SrB4O7 [Pmn2_1, No. 31], boron-site zinc (site 2 of 2), site fraction 1/16 by HSE06 hybrid DFT -> calculated largest E_g near the Fermi energy 6.444 eV, calculated highest occupied to lowest unoccupied eigenvalue gap 1.800 eV, net spin magnetic moment per cell 1 Bohr magnetons, highest spin magnetic moment among all atomic sites 0.364 Bohr magnetons; vs experimental value: undoped SrB4O7 (orthorhombic Pmn21): optical gap 10.33 eV (optical absorption edge)
Fe2Ir [C2/m] by r2SCAN+rVV10 -> net spin moment 2.15 μ_B/atom
MgAg2TiS4 [I-4, No. 82], sulfur-site phosphorus, site fraction 1/16 by HSE06 hybrid DFT -> a-axis length 5.768 Å, lattice constant c 11.04 Å, mean dopant–neighbour distance over the 4 closest atoms 2.450 Å, relative change in mean atomic volume 0.072 %
Mn2CoAl2B2(100) slab [Cmmm, No. 65], 7.1-Å-thick slab by HSE06 hybrid DFT (remark: doubtful: it includes the strain energy of another functional's geometry) -> E_surf 1.41 J/m²
hexagonal ZnTe [P6_3mc, No. 186], tellurium-site tin, site fraction 1/18 by r2SCAN meta-GGA -> a-axis length 4.290 Å, lattice constant c 7.168 Å, mean dopant–neighbour distance over the 4 closest atoms 2.632 Å, relative change in mean atomic volume -0.101 %
Cr2Fe4AlGa [P-4m2, No. 115] by MACE-MPA-0 (machine-learned potential) -> volume per atom 12.5 A^3/atom
La2Au3ZnGa4 [P-4m2, No. 115], gallium-site aluminum (site 1 of 3), site fraction 1/16 by HSE06 hybrid DFT -> substitution energy E_sub -0.24 eV
CrSe2 [P-3m1, No. 164] by HSE06 hybrid DFT -> net spin moment 0.82 μ_B/atom
rhombohedral LaGaO3 by HSE06 hybrid DFT -> calculated largest E_g near the Fermi energy 5.541 eV, calculated highest occupied to lowest unoccupied eigenvalue gap 5.541 eV; vs experimental value: LaGaO3 (Pnma): band gap 4.4 eV
Ga2S2Te [I4_1md, No. 109], tellurium-site chlorine, site fraction 1/6 by DFT (PBEsol) -> calculated largest E_g near the Fermi energy 1.325 eV, calculated highest occupied to lowest unoccupied eigenvalue gap 0.000 eV
Mg2YAu2(100) slab [I4/mmm, No. 139], 6.1-Å-thick slab by WC (remark: doubtful: it includes the strain energy of another functional's geometry) -> E_surf 1.21 J/m²
LiP(010) slab [P2_1/c, No. 14], 12.3-Å-thick slab by DFT-LDA -> E_vac − E_F 4.45 eV
CrRh2Te4(110) slab [C2/m, No. 12], 11.3-Å-thick slab by SevenNet-0 (machine-learned potential) -> E_surf 0.47 J/m²
Mn2PtNi9 [Cmmm, No. 65], neutral carbon interstitial, 24-atom supercell, referenced to the pure elements by DFT (PBEsol) -> defect formation enthalpy ΔH_f 0.35 eV
Ca2Ga3Al(010) slab [Cm, No. 8], 9.0-Å-thick slab by HSEsol (remark: doubtful: it includes the strain energy of another functional's geometry) -> E_surf 1.04 J/m²
Ag2HgSiSSe3 [Cm, No. 8], sulfur-site tellurium, site fraction 1/4 by SCAN+rVV10 (remark: doubtful: it includes the strain energy of another functional's geometry) -> substitution energy E_sub 0.93 eV
CuCdAlTe3(010) slab [Cm, No. 8], 4.3-Å-thick slab by HISS -> calculated minimum direct energy gap 2.909 eV
Zr4CuAs [P4/mcc], (101) surface, 8.3 Å film by HSE12 -> E_vac − E_F 3.56 eV
MgSc2Fe [P4/mmm, No. 123] by DFT (PBEsol) (remark: doubtful) -> average Fermi velocity 3.242 10⁵ m/s
TiCoAl [P-62m, No. 189] by r2SCAN meta-GGA -> net spin moment 0.07 μ_B/atom
Ta2CuS4 [P3m1, No. 156], sulfur-site carbon (site 4 of 4), site fraction 1/16 by rev-vdW-DF2 -> substitution energy E_sub 3.96 eV
B19 WIr(110) slab [Pmma, No. 51], 8.2-Å-thick slab by r2SCAN+SOC -> E_surf 3.52 J/m²
Co3Ga2(110) slab [P4/mmm, No. 123], 5.9-Å-thick slab by HSE03 (remark: doubtful: the cells may be in different spin or electronic states, so their differences needn't come from the stated change) -> E_vac − E_F 4.29 eV
Ca3ScAu4 [P4/mmm, No. 123], gold-site zinc (14-fold site), site fraction 1/16 by r2SCAN+SOC (remark: doubtful: it includes the strain energy of another functional's geometry) -> substitution energy E_sub 1.22 eV
RbK2H2F [I4/mmm, No. 139] by r2SCAN meta-GGA -> volume per atom 22.3 A^3/atom
Ir2YO6 [P-31m] by r2SCAN meta-GGA -> volume per atom 12.5 A^3/atom
L21 NbNi2Sn, tin-site gallium, site fraction 1/8 by HSE06 hybrid DFT (remark: doubtful: it includes the strain energy of another functional's geometry) -> substitution energy E_sub -0.54 eV
Ta3Mo5(100) slab [I4mm, No. 107], 11.2-Å-thick slab by BEEF-vdW -> calculated electronic band gap 0.00 eV
Cd2SeTe(100) slab [Pmn2_1, No. 31], 8.9-Å-thick slab by BLYP -> valence band maximum below the vacuum level 5.23 eV
LiIrF6(10-10) slab [R-3, No. 148], 4.5-Å-thick slab by HSE06 hybrid DFT -> net spin moment 0.25 μ_B/atom
Ca2Pd2Sn3Ge [Cm, No. 8] by r2SCAN meta-GGA -> volume per atom 22.3 A^3/atom
HfLi3AuHg [P3m1, No. 156] by DFT (PBEsol) -> calculated electronic band gap 0.00 eV